Calculations on BiCuO2 [R-3m, No. 166] with AM05+U yield a CBM effective mass of 0.44 mₑ.
Calculations on Sc2MnGa [P4/mmm, No. 123] with MS-B86bl yield a cell volume per atom of 19.2 Å³ per atom.
Calculations on Ba5In [P4/mmm, No. 123] with TPSS (remark: doubtful: it includes the strain energy of another functional's geometry) yield a ΔE_f of -0.13 eV/atom.
With HSE, we obtain for ordered Sc2S0.5Se2.5 [C2/m, No. 12] (+2.4% [100] uniaxial strain) (remark: doubtful) a theoretical energy gap of 0.46 eV.
With r²SCAN, we obtain for SrSO [Imm2] a cell volume per atom of 21.1 Å³ per atom.
Calculations on RuCo3Ag [R3m, No. 160] with MS1 yield a total magnetic moment per atom of 1.11 μB per atom.
Calculations on Nb4Zn3 [P6/mmm, No. 191] with GGA-PBEsol (remark: doubtful) yield a density of states N(E) averaged over approximately E_F ± 0.2 eV of 0.638 states/eV per atom.
Calculations on Ni5AgCu4Bi2 [Cm, No. 8] with optB88-vdW (remark: doubtful: it includes the strain energy of another functional's geometry) yield a ΔE_f of 0.28 eV/atom.
With rev-vdW-DF2, we obtain for HfZrS3Te [P3m1, No. 156] a ΔE_f of -1.48 eV/atom.
Calculations on Mn5Ga [Cmmm, No. 65] with optB86b-vdW yield a total magnetic moment per atom of 0.56 μB per atom.
With GGA-PBEsol, we obtain for Co3Ge2S2 [R-3m, No. 166] a density of states N(E) averaged over approximately E_F ± 0.2 eV of 0.631 states/eV per atom, a spin polarization near E_F of 13.61 % and a largest local magnetic moment (spin contribution) of 0.150 μ_B.
Calculations on Li6AsBi [P-6m2, No. 187] with PET-OMat-S+D3(BJ) (machine-learned potential) yield a C44 of 19.31 GPa, a Hill-averaged Poisson ratio of 0.159, a v_L (polycrystal) of 4.282 km/s, a speed of sound (shear waves, polycrystal) of 2.728 km/s and an elastic Debye temperature θ_D of 346.4 K.
Calculations on C14H16Ag2N6O8 [P-1, No. 2] with HSE06+D3(BJ) yield a cell volume per atom of 10.1 Å³ per atom. In experiments on C14H16Ag2N6O8 (P-1), the volume is 10.18 Å³/atom (153 K, diffraction).
Calculations on Zn3Mn3Se2Te4 [P3m1] with GGA-PBEsol yield a density of states N(E) averaged over approximately E_F ± 0.4 eV of 0.456 states/eV per atom, a spin polarization near E_F of -70.97 % and a largest local magnetic moment (spin contribution) of 4.114 μ_B.
With PET-OMat-S (machine-learned potential), we obtain for AgCu2Sn4 [R-3m, No. 166] a C44 of 22.71 GPa, a Hill-averaged Poisson ratio of 0.365, a v_L (polycrystal) of 3.312 km/s, a speed of sound (shear waves, polycrystal) of 1.528 km/s and an elastic Debye temperature θ_D of 182.7 K.
With r²SCAN, we obtain for Ti5Pb4 [I4/mmm] a theoretical energy gap of 0.00 eV.
Calculations on ZrTe2 (zirconium(IV) telluride) [P6_3mc, No. 186] with SCAN+rVV10 yield a density of states N(E) averaged over approximately E_F ± 0.2 eV of 0.271 states/eV per atom.
Calculations on Mg2AgCl5 [Cmcm, No. 63] with vdW-DF2 yield a CBM effective mass of 0.45 mₑ.
With GGA-PBEsol, we obtain for ZrTa2W8 [C2/m, No. 12] a wavenumber of the lowest-lying optical phonon at the Brillouin zone centre (negative if imaginary) of 102.4 cm-1.
Calculations on Ti3VB4 [Cm] with r²SCAN yield an a of 6.432 Å, a b of 6.041 Å, a unit-cell parameter c of 4.486 Å, a mass per unit volume of 4.853 g/cm^3, an average nearest-neighbour interatomic distance of 2.058 Å and a lattice angle β of the conventional cell of 111.0 °.
Calculations on CaCoRuGe2 [I-4m2, No. 119] (ε = +2.4% along [001], all other strain components zero) with MACE-MPA-0 (machine-learned potential) yield an E(ε) − E(0) of 4.025 meV/atom and a tension-positive uniaxial stress of 2.986 GPa.
With GGA-PBEsol, we obtain for VRhCoPt [Pmmm, No. 47] a wavenumber of the lowest-lying optical phonon at the Brillouin zone centre (negative if imaginary) of 97.86 cm-1.
With LDA, we obtain for GeSn2S4Se2 [C2/m, No. 12] (lattice fixed to that of HfSn2S4Se2) a theoretical energy gap of 0.67 eV.
With HSE, we obtain for SrAgGe3 [I4mm, No. 107] a cell volume per atom of 22.1 Å³ per atom.